First-principles data

With GFN1-xTB (tight binding), we obtain for diamond-cubic Ge a volume of 24.4 Å³ per atom. As measured, it has a volume of 22.64 Å³/atom (298 K, diffraction). Calculations on alpha-quartz O2Si with GGA-PBEsol yield a volume of 12.9 Å³ per atom. In the lab, O2Si (P3121) shows a volume of 12.62 Å³/atom (diffraction). Calculations on Pd (Fm-3m) (at 5 GPa) with EAM (force field) yield a volume of 14.4 Å³ per atom. Experimentally, Pd (Fm-3m) at ambient pressure has a volume of 14.71 Å³/atom (diffraction). Calculations on diamond (C) (-0.8% biaxial strain in the (001) plane) with GGA-PBEsol yield a volume of 5.5 Å³ per atom. Experiment gives unstrained C (Fd-3m) a volume of 5.67 Å³/atom (diffraction). With DFT-LDA, we obtain for B2PSb (P-4m2) (at 6 GPa) a volume of 13.5 Å³ per atom. Calculations on L21 HfInRh2 with DFT-LDA yield a volume of 16.1 Å³ per atom. Calculations on LuCu2Si2 (I4/mmm) with PET-OMAD-S (machine-learned potential) yield a volume of 14.8 Å³ per atom. Calculations on C15 Al2Ca with PET-OMAD-S (machine-learned potential) yield a volume of 20.9 Å³ per atom. In the lab, it shows a volume of 21.49 Å³/atom (diffraction). With GGA-PBEsol, we obtain for beta-CSi (-1.6% uniaxial strain along [110]) a volume of 10.2 Å³ per atom. Experiment gives unstrained CSi (F-43m) a volume of 10.35 Å³/atom (diffraction). With PW91, we obtain for Al6TiW (Cmmm) a volume of 15.4 Å³ per atom. Calculations on ScGaAl2N4 (I-4) with PET-OMat-S (machine-learned potential) yield a volume of 11.9 Å³ per atom. With PET-OMAD-S+D3(BJ) (machine-learned potential), we obtain for Al2N3Sc (P3m1) a volume of 11.5 Å³ per atom. With GGA-PBE, we obtain for c-AsB (at 10 GPa) a volume of 13.0 Å³ per atom. Experimentally, AsB (F-43m) at ambient pressure has a volume of 13.63 Å³/atom (diffraction). Calculations on AlCSiZr (P4/mmm) with GGA-PBEsol yield a volume of 15.4 Å³ per atom. Calculations on GeLiTl (F-43m) with PET-OMAD-S (machine-learned potential) yield a volume of 22.0 Å³ per atom. Calculations on Be2C (Fm-3m) (at 20 GPa) with r2SCAN meta-GGA yield a volume of 6.2 Å³ per atom. In experiments on Be2C (Fm-3m) at ambient pressure, the volume is 6.77 Å³/atom (diffraction).